With MACE-MPA-0 (machine-learned potential), we obtain for tetragonal EuRhAl$_{4}$Si$_{2}$ (space group P4/mmm) an atomic volume of 18.0 Å^3/atom. In experiments on it, the volume is 18.07 Å³/atom (295 K, diffraction).
With SevenNet-l3i5 (machine-learned potential), we obtain for GdCuO2 (space group R-3m) an atomic volume of 16.4 Å^3/atom.
With r2SCAN meta-GGA, we obtain for Hg2MgZn3SSe5 (space group Cm) an atomic volume of 24.9 Å^3/atom.
With PET-MAD-S 1.6 (machine-learned potential), we obtain for cubic PtBiS (space group P2$_{1}$3) an atomic volume of 21.4 Å^3/atom.
Calculations on monoclinic Ca$_{4}$Ag$_{4}$Te$_{4}$ICl$_{3}$ (space group Cm) with r2SCAN+D3(BJ) yield an atomic volume of 28.4 Å^3/atom.
Calculations on monoclinic CuBSSe (space group Cc) with HSE06 hybrid DFT yield an atomic volume of 15.5 Å^3/atom.
Calculations on monoclinic V$_{9}$W (space group P2$_{1}$/m) with r2SCAN meta-GGA yield an atomic volume of 13.5 Å^3/atom.
Calculations on tetragonal CuAgB$_{2}$Se$_{4}$ (space group I$\bar{4}$) with DFT-LDA yield an atomic volume of 17.7 Å^3/atom.